DFT-LDA predicts that SnSi3O8 (C2) has a volume of 13 Å^3/atom.
DFT (PBE) gives TiAl (P6̄m2) (under biaxial strain of +1% in the (0001) plane) a volume of 17 Å^3/atom.
CHGNet 0.3.0 (machine-learned potential) gives LaTiNO₂ (I2₁2₁2₁) a volume of 12 Å^3/atom.
As measured, BaTiO3 (P4mm) has a volume of 12.86 Å³/atom (diffraction). MACE-MPA-0 (machine-learned potential) predicts that tetragonal BaTiO₃ (P4mm) has a volume of 13 Å^3/atom.
CHGNet 0.3.0 (machine-learned potential) gives IrCu₂ (I4/mmm) (under biaxial strain of -0.5% in the (110) plane) a volume of 13 Å^3/atom.
As measured, LaAlO3 (Pm-3m) has a volume of 11.11 Å³/atom (diffraction). PBE+D3(BJ) gives LaAlO₃ (P3m1) a volume of 13 Å^3/atom.
PET-OMat-S (machine-learned potential) gives Ga3AlN4 (P3m1) (-2.4% biaxial strain in the (10-10) plane) a volume of 11 Å^3/atom.
DFT (PBE) predicts that BiNO₄ (I4₁/amd) has a volume of 13 Å^3/atom.
DFT-LDA predicts that RuRhAl₂ (P4/mmm) has a volume of 13 Å^3/atom.
DFT (PBEsol) gives ordered Ba₀.₅Ca₀.₅NbO₃ (P4/mmm) (under biaxial strain of -3% in the (001) plane) a volume of 13 Å^3/atom.
PBE+D3(BJ) gives ordered W₀.₂₅Mo₀.₇₅Te₂ (Pm) (under biaxial strain of +2% in the (001) plane) a volume of 25 Å^3/atom.
DFT (r2SCAN) gives PbSnSSe (Amm2) (at p = 4 GPa) a volume of 25 Å^3/atom.
DFT (PBE) gives ordered Hf₀.₇₅Zr₀.₂₅O₂ (Amm2) (under biaxial strain of -0.8% in the (001) plane) a volume of 11 Å^3/atom.
In experiments on BiNbO4 (P-1), the volume is 13.55 Å³/atom (diffraction). vdW-DF-cx gives BiNbO₄ (Cmmm) a volume of 14 Å^3/atom.
PET-OMAD-S+D3(BJ) (machine-learned potential) predicts that ZrPtS₄ (P2/m) (under biaxial strain of +1.5% in the (100) plane) has a volume of 19 Å^3/atom.
DFT (PBE) predicts that Rb₂AuMnCl₆ (P3̄m1) has a volume of 28 Å^3/atom.